Simulation summary

MACE-MPA-0+D3(BJ) (machine-learned potential) gives C18H16Cl2N4O2S2 [P-1] (remark: doubtful: it relaxed to a cell whose proportions differ from the given one's by over 8%) a formation energy per atom of -0.27 eV per atom.
r2SCAN gives CuFeBr2I2 [P1] (-1% equibiaxial strain in (001)) a volume of 33.3 A^3/atom.
PET-OMAD-S (machine-learned potential) gives BrI [P63/mmc] (remark: doubtful: it includes the strain energy of another functional's geometry) an E − E(Cmcm) of 329.6 meV/atom.
WC predicts that TiNbSb [Pnma] has an electronic density of states near the Fermi level (within about 0.4 eV) of 0.634 states/eV per atom.
rev-vdW-DF2 gives zirconium triselenide [Cmcm] (P = 2 GPa) a calculated bandgap of 0.00 eV. Measurements on ZrSe3 (ZrSe3 type, P21/m) at ambient pressure find an optical gap of 1.25 eV.
evGW@r²SCAN predicts that SiO2 [P6222] (-2.4% uniaxial strain along [0001]) has a calculated Eg^dir of 10.09 eV. In experiments on unstrained SiO2 (P42/mnm), the optical gap is 8.75 eV (single crystal, 290 K, optical absorption threshold).
r2SCAN predicts that Fe3Pd4Si [I4/mmm] (remark: not the ground state) has a magnetization M of 0.00 μB/atom.
r2SCAN predicts that lead ferrotantalate [P4/mmm] (-3.6% equibiaxial strain in (110)) (remark: not the ground state; doubtful: two programs disagree under PBEsol) has an optical extinction coefficient at a wavelength of 589 nm of 0.054.
BLYP+D3(BJ) gives SrCuOF [P4/nmm] (remark: without LO-TO splitting) a highest-frequency Γ mode without LO–TO splitting of 408 1/cm.
PET-OMat-S (machine-learned potential) predicts that Pd3Ag2Pb [Cmmm] (remark: without LO-TO splitting) has a highest-frequency Γ mode without LO–TO splitting of 167 1/cm.
HSE06 predicts that MgHg2Zn3Te6 [P3m1] (-1.2% equibiaxial strain in (10-10)) has an electron effective mass of 0.09 m₀.
PET-OMat-S (machine-learned potential) gives CaScTl6 [P4/mmm] a bulk elastic modulus of 35 GPa.
r²SCAN+rVV10 gives TiSn2PtS8 [Cm] (P = 1 GPa) a volume of 20.6 A^3/atom.
MACE-MPA-0 (machine-learned potential) gives Ta2Mn4FeIr [Pm] (remark: not the ground state) a volume of 13.7 A^3/atom.
PBEsol+U predicts that ZnPtF6 [R-3] (fixed NiPtF6 cell) has a calculated Eg^dir of 2.124 eV.
r2SCAN gives CrWN2 [Cm] (-2.25% biaxial strain in the (001) plane) an electronic density of states near the Fermi level (within about 0.4 eV) of 0.353 states/eV per atom and a highest spin magnetic moment among all atomic sites of 2.798 Bohr magnetons.
HSE06 gives Sr4RhAg3 [R-3m] a formation energy per atom of -0.21 eV per atom.
MACE-MPA-0 (machine-learned potential) predicts that ordered Mg0.75Cd0.25O [R-3m] has an elastic stiffness constant C44 of 72.30 GPa, an isotropic Poisson ratio (VRH) of 0.259, a longitudinal sound velocity vl (polycrystalline) of 7.218 km/s, an aggregate shear-wave velocity VS of 4.115 km/s and a Debye temperature from elastic constants of 619.6 K.
PBEsol gives Ni5Al6 [Immm] an electronic density of states near the Fermi level (within about 0.4 eV) of 0.402 states/eV per atom.
mBEEF predicts that Ru2PtAl3 [P4/mmm] has an electronic density of states near the Fermi level (within about 0.2 eV) of 0.404 states/eV per atom.
HSE06+BSE gives calcium dioxide [I4/mmm] a lowest direct exciton binding energy of 1.956 eV, a first bright exciton energy EX of 4.589 eV and a refractive index at 589 nm including excitonic effects of 1.879. When CaO2 (I4/mmm) is measured, the refractive index is 1.895 (tetragonal, at 589 nm).
HSE06 gives Pt3CoCu6Al2 [Cm] a calculated bandgap of 0.00 eV.
MGGAC predicts that Pb2HfTiO6 [P4/mmm] (remark: doubtful) has an electron effective mass of 0.82 m₀.
r²SCAN50 gives Ca4N2Se [Cmcm] a calculated bandgap of 4.14 eV.
LDA (VWN) gives BaPdAs [P-6m2] an average vF of 4.248 10⁵ m/s.
r2SCAN predicts that NbRuIrCu [Pmmm] (+2.4% equibiaxial strain in (001)) has a volume of 14.5 A^3/atom.
HSE06 predicts that magnesium dibromide [I-42d] has a calculated Eg^dir of 5.556 eV. In the lab, MgBr2 (P-3m1) shows a band gap of 8.2 eV.
HSE06+D3 predicts that antimony selenide iodide [P63mc] has a ρ of 5.476 g/cm3, an average nearest-neighbor distance of 2.904 Å, an a of 4.098 Å, a cell length c of 13.66 Å and an average nearest-neighbor distance at the 3-coordinate I site of 3.156 Å. Experiment gives SbSeI (Pnma) a density of 5.88 g/cm³ (298 K, X-ray).
r2SCAN predicts that MoFe2B4 [Immm] has a magnetization M of 0.34 μB/atom.
r2SCAN gives Ta2Se3 [P21/m] (-3% equibiaxial strain in (001)) an electronic density of states near the Fermi level (within about 0.2 eV) of 0.393 states/eV per atom, an energy difference ΔE with respect to the unstrained lattice of 16.73 meV/atom and an average in-plane stress (tensile positive) of -4.650 GPa.
r2SCAN predicts that Ba2Fe2O7 [Fd-3m] (fixed Ba2Ru2O7 cell) (remark: doubtful: the cells may be in different spin or electronic states, so their differences needn't come from the stated change) has an electronic density of states near the Fermi level (within about 0.4 eV) of 0.478 states/eV per atom, a DOS spin polarization near EF of 56.43 % and a highest spin magnetic moment among all atomic sites of 3.055 Bohr magnetons.
LDA gives PuPt [Cmcm] an electronic density of states near the Fermi level (within about 0.2 eV) of 3.878 states/eV per atom, an average vF of 0.972 10⁵ m/s, a DOS spin polarization near EF of 85.81 % and a highest spin magnetic moment among all atomic sites of 5.016 Bohr magnetons.